Computed values

formula; space group; system; functional; result; experiment
BaLa₂ZnSe₄S; I4/mcm; -; r²SCAN+rVV10; "crystal density 5.79 g cm⁻³; decomposition energy (negative if stable) 15 meV per atom; cohesion energy 4.97 eV/atom"; -
vanadium dioxyfluoride; Cc; -; r2SCAN; total magnetic moment per atom 0.0 μB/atom; -
Mo₂₀FeSi₄₂; Immm; -; r2SCAN; "G 189 GPa; elastic modulus 439 GPa"; -
Cd₁₅ZnSe₁₆S₁₆; P1; -; r2SCAN; "hydrogenic acceptor level depth EA − EV 46.6 meV; hydrogenic acceptor radius 10.2 Å; hydrogenic donor binding energy 39.1 meV; effective donor Bohr radius aD 12.5 Å; static relative permittivity εr screening a point charge 14.8"; -
Au₂NiGe; P2₁; without spin polarization; r2SCAN; V/N 16 A^3/atom; -
Cs2AgSbTe4; Fddd; -; r²SCAN+rVV10; bulk modulus 12 GPa; -
Y₂MoO₅; C2/m; -; HSE06; computed band gap 1.2 eV; -
Cu₃AsS₄; I4̄2m; -; HSE06; "computed smallest valence-to-conduction band separation at the same k-point 0.87 eV; computed band-gap energy (incl. SOC) 0.72 eV"; band gap = 1.2 eV
Al₄W₃N₈; P6₃/mmc; -; r2SCAN; total magnetic moment per atom 0.0 μB/atom; -
rhombohedral antimony tritelluride; R3̄m; orbitals: Sb Te; r²SCAN+D4; "exfoliation energy (E_exf) 16.5 meV Å⁻²; relative Sb-s weight at the valence band edge of the isolated layer 17 %; Sb p contribution to the monolayer valence band maximum 1 %; relative Te-s weight at the valence band edge of the isolated layer 0.00 %; Te p contribution to the monolayer valence band maximum 80 %; Sb s contribution to the monolayer conduction band minimum 2 %"; -
RbSc₈Cl₈; R3̄m; -; PBEsol; "crystal density 2.72 g cm⁻³; decomposition energy (negative if stable) 0 meV per atom; total density of states (TDOS) at EF 1.10 per eV per atom"; -
MoAlSi; Fdd2; -; r²SCAN, from the Fermi surface; mean plasma frequency 3.38 eV; -